Simulation summary

1. AuSi4Sb2 (C2/m), -2% (001) biaxial strain: r2SCAN+SOC calculated bandgap 0.0 eV
2. TaW6Cu intermetallic (P4/mmm): hybrid DFT (HSE06) calculated bandgap 0.0 eV
3. Ti5Fe4Ni intermetallic (P4/mmm): PBEsol+DMFT calculated bandgap 0.0 eV
4. Ba3Ge4 (Cmmm): hybrid DFT (HSE06) calculated bandgap 0.3 eV
5. La2Ni2In intermetallic (P4/mbm), +1.2% (100) biaxial strain: DFT (PBEsol) calculated bandgap 0.0 eV; vs measured: unstrained La2Ni2In (P4/mbm): band gap = 0 eV (a metal, no gap)
6. Rb2NbSeCl5 (I4mm): r2SCANh calculated bandgap 2.6 eV
7. C2H4N2S2 (P2_1/c): DD-r2SCANH calculated bandgap 4.1 eV
8. Rb2KNb3O9 (rubidium potassium niobium oxide) (P3m1), 12 GPa: revPBE0 calculated bandgap 4.2 eV